First-principles data

Q: What does r²SCAN+SOC give for Ga2Zn3Ag3 in Pmm2?
A: The mean density of states in a window of roughly ±0.2 eV centred on EF is 0.204 states/eV per atom.

Q: What does DFT (PBE) give for SiGe in P63/mmc?
A: The formation energy is 0.35 eV/atom.

Task: estimate the DFT (r2SCAN) result for SnAuLu in F-43m (at 3 GPa).
Answer: lowest Γ-point phonon frequency excluding acoustic modes (imaginary reported as negative) 139.5 cm^-1

Q: What does HSE06@PBE give for LiKHI in P4mm?
A: The calculated energy gap is 4.75 eV.

Task: estimate the SCAN result for Al2Hf3Ba3 in P-4m2 (at 6 GPa).
Answer: mean density of states in a window of roughly ±0.2 eV centred on EF 1.091 states/eV per atom

Q: What does PET-OMat-S (machine-learned potential) give for Mg3SSeTe in Imm2?
A: The lowest Γ-point phonon frequency excluding acoustic modes (imaginary reported as negative) is 55.27 cm^-1.

Task: estimate the DFT (LDA) result for CdI2-type vanadium(IV) telluride.
Answer: mean density of states in a window of roughly ±0.2 eV centred on EF 0.820 states/eV per atom, average Fermi velocity 3.082 10⁵ m/s, electron spin polarization in an energy window around EF 0.16 % and largest local spin magnetic moment μ_spin 0.247 μB

Q: What does Stillinger-Weber (force field) give for ZnCdS2 in P3m1?
A: The V/N is 22.1 Å³/atom.

Q: What does DFT (r2SCAN) give for SnSiO4 in Cmmm (+2.25% shear strain between [001] and [010])?
A: The low-frequency dielectric constant is 12.6.

Q: What does DFT (r2SCAN) give for TiSiO4 in P2 (+2.25% uniaxial strain along [010])?
A: The a-axis length is 5.750 Å, the b lattice parameter is 5.376 Å, the cell parameter along the c axis is 9.124 Å, the density ρ is 2.472 g/cc, the mean distance to the closest neighbouring atom is 1.672 Å and the shortest center-to-vertex distance in the Ti coordination polyhedron is 1.802 Å.

Task: estimate the PBE0 result for H4InNF4 in I4/mcm.
Answer: calculated energy gap 6.75 eV

Q: What does DFT (LDA) give for Pt2PdSi3 in P4mm (on the lattice of PdNi2Si3)?
A: The calculated energy gap is 0.00 eV.

Q: What does optB88-vdW give for cubic strontium titanium trioxide?
A: The V/N is 12.1 Å³/atom.
Measurements on it find a volume of 11.85 Å³/atom (diffraction).

Q: What does BLYP give for RhO2 in I41/amd?
A: The formation energy is -0.75 eV/atom.
When RhO2 (P42/mnm) is measured, the formation enthalpy is -244.9 kJ/mol (powder, 298.15 K, solid-state EMF cell).

Task: estimate the DFT (PBEsol) result for a 2D form of Zr3Se5S.
Answer: EA 5.20 eV

Task: estimate the PET-OMat-S (machine-learned potential) result for Zr2SrBaO6 in P4/mmm (at 6 GPa).
Answer: V/N 14.3 Å³/atom